Simulation summary

[HSE06] In5NAs3Sb(11-20) surface (R3m), 8.4 Å film: electron affinity = 4.3 eV
[r2SCAN+rVV10] Mg3BN3 (P4/mmm), V_{Mg}^{0} (5-fold site), 56-atom cell, from the pure elements: defect formation energy = 3.4 eV
[r2SCAN] Au2Pd5V (I4/mmm), v_{V}^{0}, 32-atom cell, from the pure elements (remark: doubtful: a missing or small moment may come from starting with too little spin, or none): defect formation energy = 2.0 eV
[PBEsol] PdPtCo2 (P4/nmm): lowest optical phonon at the zone centre (negative if imaginary) = 59.50 cm⁻¹
[PBEsol] Cr4Mo(100) surface (I4/m), 12.9 Å film: work function = 4.5 eV
[HSE06] Al3NiCo2 (Cmmm): net moment = 0.3 μB per atom
[HSE06] ordered Ba0.5Sr0.5PdGa (P-3m1), V_{Ga}^{0}, 24-atom cell, from the pure elements (remark: doubtful: it includes the strain energy of another functional's geometry): defect formation energy = 0.9 eV
[rev-vdW-DF2] ZrPd2Zn2 (P4/mbm), (101) surface, 10.6 Å film: density of states within about 0.2 eV of the Fermi level = 0.630 states/eV per atom
[r2SCAN] CuBaAs (P63/mmc): density of states within about 0.4 eV of the Fermi level = 0.120 states/eV per atom
[PET-OMAD-S+D3(BJ) (machine-learned potential)] BiKSSe (R3m): elastic constant C44 = 32.02 GPa, Poisson's ratio (Hill average) = 0.254, longitudinal speed of sound in a polycrystal = 3.657 km/s, transverse speed of sound in a polycrystal = 2.100 km/s, elastic Debye temperature = 232.1 K
[PET-OMat-S (machine-learned potential)] NiPt2Cs2Se4 (Fmmm), V_{Ni}^{0}, 36-atom cell, from the pure elements: defect formation energy = 1.1 eV
[PBEsol] ordered Ba0.5Sr0.5Nb2O6 (P2/m): volume = 13 Å³ per atom
[HSEsol] ordered Cd0.2Zn0.8S(100) surface (Imm2), 3.8 Å film: ionization potential = 6.8 eV
[r2SCAN] In2CuAgSe4(100) surface (I-42m), 14.8 Å film: calculated smallest direct gap = 0.417 eV [observed: In2CuAgSe4 (alloy, I-42d): band gap = 1.14 eV (film, optical absorption)]
[r2SCAN+D3(BJ)-ATM] SnSr2Se4 (Ama2), Cl_{Se} (4-fold site), 1 in 16: substitution energy = -0.5 eV
[PBEsol] Co2MgP2 (Fmmm): density of states within about 0.4 eV of the Fermi level = 0.554 states/eV per atom, shear modulus (Hill average) = 76.09 GPa, Young's modulus (Hill average) = 198.1 GPa, Poisson's ratio (Hill average) = 0.302, longitudinal speed of sound in a polycrystal = 7.023 km/s, transverse speed of sound in a polycrystal = 3.741 km/s
[HSE06] rhombohedral LaGaO3 (R-3c), P substituting for O, 4.17% P (remark: doubtful): calculated gap between filled and empty levels = 1.222 eV
[r2SCAN] ZnCuHf (P-6m2): density of states within about 0.4 eV of the Fermi level = 0.697 states/eV per atom
[HSE06] Zn2SrCs2Se4(110) surface (C2/m), 12.2 Å film: electron affinity = 2.5 eV
[HSE06] HgZn4S5 (I-4), neutral Zn interstitial, 40-atom cell, from the pure elements (remark: doubtful: it includes the strain energy of another functional's geometry): defect formation energy = 2.7 eV
[r2SCAN+D3(BJ)] W2Ta3C5(010) surface (Immm), 6.6 Å film: density of states within about 0.2 eV of the Fermi level = 0.520 states/eV per atom
[HSE06] NiCrF6 (R-3), Cl_{F}, 1 in 24 (remark: doubtful): calculated widest gap near the Fermi level = 2.106 eV
[HSE06] MoVTi2C4 (R3m), W_{V}, 1 in 4 (remark: doubtful: it includes the strain energy of another functional's geometry): substitution energy = 0.9 eV
[optB88-vdW] HfZrSbAs (P-3m1): density of states within about 0.4 eV of the Fermi level = 0.323 states/eV per atom